r²SCAN gives MgCd₄Zn₃O₈ (Pm) (under uniaxial strain of -1.2% in the [001] direction) a cell volume per atom of 14.0 Å^3/atom.
PBE predicts that Mg₃ScAg₄ (Im3̄m) has a cell volume per atom of 19.1 Å^3/atom.
SevenNet-l3i5 (machine-learned potential) predicts that Bi₂RuVO₆ (P4/mmm) (pressure: 4 GPa) has a cell volume per atom of 12.1 Å^3/atom.
PBEsol gives ScInAl₂O₆ (R3) ((101̄0) biaxial strain, ε = -2%) a cell volume per atom of 9.7 Å^3/atom.
PBE predicts that TaNbWC₃ (I4mm) has a cell volume per atom of 11.0 Å^3/atom.
PBEsol predicts that CsKAgSbCl₆ (P4/nmm) has a cell volume per atom of 29.0 Å^3/atom.
MACE-MPA-0+D3(BJ) (machine-learned potential) predicts that MnBi₂Se₂Te₂ (R3m) ((0001) biaxial strain, ε = -1%) has a cell volume per atom of 27.9 Å^3/atom.
PBE+D3(BJ) gives Re₃MoS₄Se₄ (Pm) a cell volume per atom of 18.4 Å^3/atom.
PBEsol gives MgCd₂SeTe₂ (Cm) (under uniaxial strain of +3% in the [010] direction) a cell volume per atom of 31.9 Å^3/atom.
PBE+D3(BJ) gives SnSSe (Cm) ((001) biaxial strain, ε = +2%) a cell volume per atom of 24.7 Å^3/atom.
PBEsol predicts that α-lead difluoride has a cell volume per atom of 15.8 Å^3/atom. In experiments on it, the volume is 15.91 Å³/atom (diffraction).
PBE predicts that KNbH₃ (Pm3̄m) ((111) biaxial strain, ε = +2%) has a cell volume per atom of 13.0 Å^3/atom.
PET-OMat-S+D3(BJ) (machine-learned potential) gives BaBeSe2 (P3m1) a cell volume per atom of 28.4 Å^3/atom.
PBE predicts that Ga5As3Sb2 (R3m) (at 6 GPa) has a cell volume per atom of 23.9 Å^3/atom.
PET-MAD-S 1.6 (machine-learned potential) predicts that δ-MoN (P63mc) has a cell volume per atom of 10.1 Å^3/atom. In experiments on it, the volume is 10.01 Å³/atom (diffraction).
r²SCAN predicts that AgCuAu2Sn2 (Cmcm) (+1.2% biaxial strain in the (001) plane) has a cell volume per atom of 19.4 Å^3/atom.